PET-OMat-S (machine-learned potential) gives Sc2AgGa3 [Pmm2] (at 12 GPa) (remark: without LO-TO splitting) a top zone-centre optical mode of 287 cm⁻¹.

PBEsol predicts that Co5Al4Ge [P4/mmm] (remark: without LO-TO splitting) has a top zone-centre optical mode of 404 cm⁻¹.

PET-MAD-S 1.6 (machine-learned potential) gives Sb2Se3 [R-3c] (remark: without LO-TO splitting) a top zone-centre optical mode of 193 cm⁻¹. In the lab, Sb2Se3 (Pnma) shows a highest zone-centre phonon of 213 cm⁻¹ (at 300 K, by Raman spectroscopy, on a single crystal).

MACE-MPA-0 (machine-learned potential) predicts that Ba3Au2Zn2As4 [P-3m1] (remark: without LO-TO splitting) has a top zone-centre optical mode of 178 cm⁻¹.

r²SCAN predicts that InGa3P3Sb [R3m] (remark: without LO-TO splitting) has a top zone-centre optical mode of 365 cm⁻¹.

PBEsol gives InGa5AlSb7 [R3m] (remark: without LO-TO splitting) a top zone-centre optical mode of 316 cm⁻¹.

PBEsol predicts that SrMg2S3 [P-3m1] (remark: without LO-TO splitting) has a top zone-centre optical mode of 354 cm⁻¹.

GFN1-xTB (tight binding) gives TiRh7 [Fm-3m] (+2% biaxial strain in the (001) plane) (remark: without LO-TO splitting) a top zone-centre optical mode of 215 cm⁻¹.

PBEsol gives CsLiMnTe2 [I-4m2] (-0.8% biaxial strain in the (001) plane) (remark: not the ground state; without LO-TO splitting) a top zone-centre optical mode of 329 cm⁻¹.

PET-OMat-S+D3(BJ) (machine-learned potential) predicts that ScGeTe3 [P-31m] (remark: without LO-TO splitting) has a top zone-centre optical mode of 292 cm⁻¹.

PBEsol predicts that LaLuS2 [P4/mmm] (remark: without LO-TO splitting) has a top zone-centre optical mode of 326 cm⁻¹.

PET-OMat-S (machine-learned potential) predicts that CoPd7 [Fm-3m] (remark: without LO-TO splitting) has a top zone-centre optical mode of 229 cm⁻¹.

GAM gives Cs2NaTlF6 [Fm-3m] (remark: without LO-TO splitting) a top zone-centre optical mode of 415 cm⁻¹.

r²SCAN gives GdSnN [P4/nmm] (remark: without LO-TO splitting) a top zone-centre optical mode of 525 cm⁻¹.

HSE06 predicts that MnSiO3 [R-3] (remark: without LO-TO splitting) has a top zone-centre optical mode of 801 cm⁻¹.

PET-OMat-S (machine-learned potential) gives GaB3As2PSb [Cm] (remark: without LO-TO splitting) a top zone-centre optical mode of 639 cm⁻¹.

PBEsol gives ordered In0.2Ga0.8Sb [R3m] (remark: without LO-TO splitting) a top zone-centre optical mode of 214 cm⁻¹.

PET-MAD-S 1.6 (machine-learned potential) gives Rb2PbCd2S4 [C2/m] (remark: without LO-TO splitting) a top zone-centre optical mode of 289 cm⁻¹.

HSE06 predicts that CdBe3S3Se [Pmm2] (-1.5% uniaxial strain along [100]) (remark: without LO-TO splitting) has a top zone-centre optical mode of 629 cm⁻¹.

PBEsol gives ordered In0.5Ga0.5Te [I4/mcm] (-0.5% uniaxial strain along [100]) (remark: without LO-TO splitting) a top zone-centre optical mode of 218 cm⁻¹.

PBEsol gives OsGe [P213] (remark: without LO-TO splitting) a top zone-centre optical mode of 310 cm⁻¹.

LDA gives PdIn [Pm-3m] (-1% biaxial strain in the (111) plane) (remark: without LO-TO splitting) a top zone-centre optical mode of 159 cm⁻¹.

SevenNet-l3i5 (machine-learned potential) predicts that CaPtN [P42/mmc] (remark: without LO-TO splitting) has a top zone-centre optical mode of 831 cm⁻¹.

HSE12s predicts that CuSn2GaO4 [C2/m] (+2% uniaxial strain along [001]) (remark: without LO-TO splitting) has a top zone-centre optical mode of 663 cm⁻¹.